When tetragonal Cu₅AgP₂ in P4mm is calculated with r2SCAN+rVV10, the formation energy from the elements is -0.07 eV atom⁻¹.
When SrGa2GeN4 in P31 is calculated with DFT-r2SCAN, the formation energy from the elements is -0.57 eV atom⁻¹.
We ran r2SCAN+rVV10 on orthorhombic BeAl₂Sn₂N₄ in Pmc2₁ and found that its formation energy from the elements is -0.93 eV atom⁻¹.
We ran DFT-r2SCAN on rhombohedral NiAl₃Ge in R3m and found that its formation energy from the elements is -0.21 eV atom⁻¹.
When cubic ReSi₃ in Pm-3n (non-spin-polarized) is calculated with DFT-r2SCAN, the formation energy from the elements is 0.17 eV atom⁻¹.
We ran DFT-r2SCAN on orthorhombic ZrReSi in Pnma and found that its formation energy from the elements is -0.70 eV atom⁻¹.
Experimentally, SrZrO3 (Pnma) has a formation enthalpy of -422.6 kcal/mol (298 K). We ran DFT-r2SCAN on tetragonal SrZrO3 in I4/mcm and found that its formation energy from the elements is -3.58 eV atom⁻¹.
We ran r2SCAN+rVV10 on Ti5Ge2 in Pnma (no spin) and found that its formation energy from the elements is -0.54 eV atom⁻¹.
When orthorhombic HfOsB₂ in Pnma is calculated with DFT-r2SCAN, the formation energy from the elements is -0.72 eV atom⁻¹.
We ran r2SCAN+rVV10 on tetragonal MgSnSb₂ in P-4m2 and found that its formation energy from the elements is -0.17 eV atom⁻¹.
Experiment gives CaCO3 (trigonal, R-3c) a formation enthalpy of -1207 kJ/mol. We ran DFT-r2SCAN on post-aragonite CaCO₃ and found that its formation energy from the elements is -2.29 eV atom⁻¹.
We ran DFT-HSE06 on triclinic MnFe₂IrO₆ in P1 and found that its formation energy from the elements is -1.47 eV atom⁻¹.
When monoclinic Sr₄ZnFeN₄ in C2/m is calculated with DFT-r2SCAN, the formation energy from the elements is -0.71 eV atom⁻¹.
Experimentally, AlN (P63mc) has a formation enthalpy of -318 kJ/mol (hexagonal, 298 K). When wurtzite AlN in P63mc is calculated with DFT-r2SCAN, the formation energy from the elements is -1.63 eV atom⁻¹.
When triclinic RuSiO₄ in P1 is calculated with DFT-r2SCAN, the formation energy from the elements is -2.06 eV atom⁻¹.
When cubic LuUOs₄ in F-43m is calculated with DFT-r2SCAN, the formation energy from the elements is -0.22 eV atom⁻¹.
When orthorhombic La₂FeRh₄B₄ in Fmmm is calculated with DFT-PBEsol, the formation energy from the elements is -0.64 eV atom⁻¹.
We ran DFT-r2SCAN on tetragonal Sr₃La₂Sb₄ in P4₁2₁2 and found that its formation energy from the elements is -1.33 eV atom⁻¹.
In experiments on Mn5Si3 (P63/mcm), the formation enthalpy is -242 kJ/mol (298 K). We ran DFT-r2SCAN on hexagonal Mn₅Si₃ and found that its formation energy from the elements is -0.38 eV atom⁻¹.
When rhombohedral TaNb₂Se₅ in R3m is calculated with r2SCAN+rVV10, the formation energy from the elements is -1.01 eV atom⁻¹.
When Ta3CN in P3m1 is calculated with DFT-r2SCAN, the formation energy from the elements is -0.79 eV atom⁻¹.
When tetragonal Y₂CoNi in I4₁md is calculated with DFT-r2SCAN, the formation energy from the elements is -0.20 eV atom⁻¹.
When Cu2SnPS4F in P21 is calculated with r2SCAN+rVV10, the formation energy from the elements is -0.70 eV atom⁻¹.
When orthorhombic Y₂TiO₅ is calculated with DFT-r2SCAN, the formation energy from the elements is -3.71 eV atom⁻¹.
In experiments on ZnO (wurtzite, P63mc), the formation enthalpy is -83.2 kcal/mol. We ran DFT-r2SCAN on hexagonal ZnO in P6₃/mmc and found that its formation energy from the elements is -1.44 eV atom⁻¹.
We ran r2SCAN0 on LaSmTh2O6 in R-3m and found that its formation energy from the elements is -3.79 eV atom⁻¹.
We ran r2SCAN+rVV10 on triclinic ZrMoO₅ in P-1 and found that its formation energy from the elements is -2.77 eV atom⁻¹.
In experiments on BeO (P63mc), the formation enthalpy is -609.4 kJ/mol (298 K, Kubaschewski thermochemical tables). We ran r2SCAN+rVV10 on BeO in F-43m and found that its formation energy from the elements is -3.02 eV atom⁻¹.
We ran r2SCAN+U on MgAl4V3O4(BO3)4 in Pm and found that its formation energy from the elements is -2.86 eV atom⁻¹.
We ran r2SCAN+rVV10 on monoclinic Y₂ZrN₂S₂ in C2/m and found that its formation energy from the elements is -2.17 eV atom⁻¹.
When trigonal YInHfTe₅ in P31m is calculated with r2SCAN+rVV10, the formation energy from the elements is -0.97 eV atom⁻¹.
When Bi4O5S in Ccc2 is calculated with DFT-r2SCAN, the formation energy from the elements is -1.15 eV atom⁻¹.